Simulation summary

With PET-OMat-S (machine-learned potential), we obtain for Mg4ZnCdAs4 (Cm) a min. optical phonon freq. at Γ (imag. as negative) of 24.60 1/cm.
With MS-PBEl, we obtain for YTlPbI6 (P312, #149) a V/N of 50 Å³ per atom.
With GGA-PBEsol, we obtain for LaYCuGe (Amm2, #38) (remark: doubtful) a mean nearest-neighbor separation of 2.791 Å and a ⟨d_NN⟩ (Cu site, 3-fold coordination) of 2.712 Å.
Calculations on AgHg2ScSe3S (Cm, #8) (on the lattice of AgHg2GaSe3S) with LDA yield a theoretical minimum direct energy gap of 1.127 eV.
Calculations on WNi4 (I4/mmm, #139) with MACE-MPA-0 (machine-learned potential) yield a Hill shear modulus of 67.41 GPa, a polycrystalline Young's modulus (Hill) of 182.7 GPa, a C11 of 330.7 GPa, a C12 of 161.7 GPa, a C13 of 198.3 GPa and a C33 of 200.6 GPa. In the lab, WNi4 (alloy, Fm-3m) shows a Young's modulus of 253 GPa (film, nanoindentation).
Calculations on ordered AgIn0.5Ga0.5SeTe (C2, #5) with HSE yield a min. optical phonon freq. at Γ (imag. as negative) of 27.35 1/cm.
Calculations on Hg2PI2 (P-1, #2) with LDA yield a harmonic average of the effective mass of holes over crystal directions of 0.793 m_e.
With rev-vdW-DF2, we obtain for rock-salt ZrC (Fm-3m) (-1% uniaxial strain along [111]) a theoretical band gap of 0.0 eV.
Calculations on K2Na2ZrSe4 (C2/m, #12) with GGA-PBEsol (remark: doubtful) yield a CBM effective mass of 0.58 m_e.
Calculations on CdZnSSe (P-4m2) (on the lattice of MgZnSSe) with r²SCAN yield a static ε_r of 9.
Calculations on Zr2CO (Pmma, #51) (on the lattice of Zr2CN) with GGA-PBEsol yield a resistivity ρ at 300 K of 30 uOhm cm.
With HSEsol, we obtain for RbCrF6 (R-3, #148) (-2.4% biaxial strain in the (0001) plane) a magnetic moment per atom of 0.1 μB/atom.
Calculations on MgTiPd2 (Fm-3m, #225) with r²SCAN yield a V/N of 16 Å³ per atom.
Calculations on ordered Cs1.5Rb0.5PdTe2 (C2, #5) (at 4 GPa) with HSE yield a theoretical minimum direct energy gap of 1.481 eV.
With GGA-PBEsol, we obtain for Cs2TeBr4I2 (I4/mmm, #139) a formation energy per atom of -1.2 eV atom⁻¹.
With GGA-PBEsol, we obtain for NaK2I3 (P-3m1, #164) a CBM effective mass of 0.30 m_e.